Computed values

Q: What does PBEsol+SOC give for trigonal Ba3MnSb2O6 in P-3m1, trigonal (at 9 GPa)?
A: The electronic density of states near the Fermi level (within about 0.4 eV) is 0.180 states/eV per atom, the highest spin moment of any atom is 4.021 Bohr magnetons and the magnitude of the largest atomic orbital magnetic moment is 0.003 Bohr magnetons.

Q: What does r2SCAN give for tetragonal EuAgTeF in P4/nmm, tetragonal?
A: The B0 is 54 GPa.

Q: What does r2SCAN+D3(BJ)-ATM give for monoclinic C5H4N2O2 in P2_1/m, monoclinic (at 2 GPa)?
A: The calculated minimum direct band gap is 3.022 eV.

Task: estimate the SCAN+rVV10 result for tetragonal CO2 (carbon dioxide) in P4_2/mnm, tetragonal (at 1.5 GPa) (remark: doubtful).
Answer: directional harmonic mean hole mass ⟨1/mh*⟩⁻¹ 2.340 m_0

Task: estimate the PBEsol result for rhombohedral BiAlO3 in R3c (+1% biaxial strain in the (10-10) plane) (remark: doubtful).
Answer: directional harmonic mean hole mass ⟨1/mh*⟩⁻¹ 1.735 m_0

Q: What does LDA give for L12 Pt3In in Pm-3m, cubic (+0.8% uniaxial strain along [110])?
A: The volume per atom is 15.7 Å3/atom.
In the lab, unstrained Pt3In (Pm-3m) shows a volume of 15.86 Å³/atom (diffraction).

Q: What does PBEsol+DMFT give for CoPt6Sn in P4/mmm (+2% biaxial strain in the (001) plane, other dimensions held)?
A: The maximum dynamically screened moment of a d shell in the paramagnetic state is 1.851 Bohr magnetons and the largest instantaneous d-electron local moment is 2.001 Bohr magnetons.

Task: estimate the vdW-DF2 result for orthorhombic La3Li2Sn2 in Immm, orthorhombic (-2.4% biaxial strain in the (001) plane).
Answer: electronic density of states near the Fermi level (within about 0.2 eV) 1.022 states/eV per atom

Task: estimate the EAM (force field) result for Pt4CuAl3 in P2/m (remark: doubtful: it relaxed to a cell whose proportions differ from the given one's by over 8%).
Answer: modulus of rigidity (Hill average) 51.22 GPa, polycrystalline Young's modulus (Hill) 140.7 GPa, VRH Poisson's ratio 0.373, polycrystalline longitudinal sound velocity 4.383 km s⁻¹, transverse acoustic velocity vT in polycrystalline form 1.973 km s⁻¹ and elastic Debye temperature θD 271.1 K

Task: estimate the PBEsol+SOC result for tetragonal W2FeB2 in P4/mbm, tetragonal (+1% uniaxial strain along [001]).
Answer: electronic density of states near the Fermi level (within about 0.2 eV) 0.510 states/eV per atom, highest spin moment of any atom 1.500 Bohr magnetons and magnitude of the largest atomic orbital magnetic moment 0.104 Bohr magnetons

Q: What does PBEsol give for rhombohedral MnNi2Al4 in R-3m, rhombohedral?
A: The formation energy from the elements is -0.50 eV per atom.

Task: estimate the HSE06 result for FeSi in Pm-3m.
Answer: calculated energy band gap 0.00 eV
As measured, FeSi (cubic B20, P213) has a band gap of 0.07 eV (single crystal, 10 K, infrared reflectivity with Kramers-Kronig analysis).